Simulation summary

Q: What does DFT-PBE give for trigonal chromium manganese phosphide (CrMnP2) (space group No. 164) (at the lattice parameters of CrMnAs2)?
A: The magnetic moment per atom is 1.37 μB/atom.

Q: What does GW (G0W0 from PBE) give for HfSnO4 (space group P-4m2) (at 5 GPa)?
A: The computed direct band gap is 3.535 eV.

Task: estimate the DFT-PBEsol result for RuCoPtAg (space group Pmmm) (at 4.5 GPa).
Answer: computed band gap 0.00 eV

Q: What does DFT-PBE give for monoclinic GeCSi6 (space group No. 6) (-4.5% (001) biaxial strain, out-of-plane dimension fixed)?
A: The electronic density of states near the Fermi level (within about 0.2 eV) is 0.153 states/eV per atom and the avg. in-plane stress (+ = tension) is -12.30 GPa.

Task: estimate the PET-OMat-S (machine-learned potential) result for orthorhombic sodium gold chloride (NaAuCl2) (space group No. 38) (under an applied pressure of 3 GPa).
Answer: V/N 20.9 A^3/atom

Q: What does DFT-PBEsol give for hexagonal chromium manganese nickel arsenide (CrMnNi2As2) (space group No. 189)?
A: The a-axis length is 6.096 Å, the c-axis lattice parameter is 7.136 Å, the theoretical density is 8.116 g cm⁻³, the average nearest-neighbor distance is 2.373 Å, the shortest Mn nearest-neighbour distance is 2.486 Å and the longest Mn bond length in the first coordination shell is 2.801 Å.

Task: estimate the rev-vdW-DF2 result for orthorhombic PbSiCSn (space group No. 25) (under uniaxial strain of -2% in the [010] direction).
Answer: electronic density of states near the Fermi level (within about 0.2 eV) 0.262 states/eV per atom, average Fermi velocity 9.047 10⁵ m/s and uniaxial normal stress (compression negative) -1.920 GPa

Task: estimate the DFT-PBEsol result for Cu2GaAlSe4 (space group I-4).
Answer: a-axis length 5.569 Å, c-axis lattice parameter 11.05 Å, theoretical density 5.227 g cm⁻³ and average nearest-neighbor distance 2.397 Å

Q: What does PET-OMat-S (machine-learned potential) give for Mo2Ni3Ag3 (space group Pm)?
A: The lowest zone-centre optic mode frequency (negative when imaginary) is 64.93 cm⁻¹.

Task: estimate the DFT-r2SCAN result for tetragonal strontium lead titanium oxide (Sr2PbTi3O9) (space group No. 123).
Answer: electron effective mass 0.66 mₑ

Q: What does WC give for TaWCo6 (space group P4/mmm)?
A: The E_f is -0.19 eV per atom.

When VN (Fm-3m) is measured, the volume is 8.79 Å³/atom (diffraction).
Q: What does PET-OMat-S (machine-learned potential) give for cubic VN (vanadium(III) nitride) (space group No. 216)?
A: The V/N is 11.0 A^3/atom.

Task: estimate the DFT-PBEsol result for hexagonal lutetium yttrium iridium boride (LuYIr6B4) (space group No. 191).
Answer: V/N 13.1 A^3/atom

In the lab, Mg2Ge (Fm-3m) shows a shear modulus of 46.8 GPa (Voigt average from measured stiffnesses), a C11 of 118 GPa (single crystal, 298 K, adiabatic), a C12 of 23 GPa and a C44 of 46.5 GPa.
Task: estimate the DFT (LDA) result for antifluorite dimagnesium germanide.
Answer: VRH shear modulus G 46.88 GPa, Young's modulus E in the Hill approximation 110.1 GPa, elastic stiffness constant C11 119.4 GPa, elastic stiffness constant C12 24.74 GPa, elastic stiffness constant C44 46.60 GPa and Poisson's ratio νH in the Hill approximation 0.174

Task: estimate the DFT-PBEsol result for monoclinic GeSi2 (space group No. 8) (+1.5% (001) biaxial strain, out-of-plane dimension fixed).
Answer: average nearest-neighbor distance 2.394 Å, shortest Ge nearest-neighbour distance 2.413 Å and longest Ge bond length in the first coordination shell 2.468 Å

Q: What does Stillinger-Weber (force field) give for tetragonal ordered Hg0.75Zn0.25Te (space group No. 115)?
A: The elastic stiffness constant C44 is 17.55 GPa, the Poisson's ratio νH in the Hill approximation is 0.345, the polycrystalline longitudinal sound velocity is 2.938 km s⁻¹, the speed of sound (shear waves, polycrystal) is 1.428 km s⁻¹ and the Debye temperature from elastic constants is 150.0 K.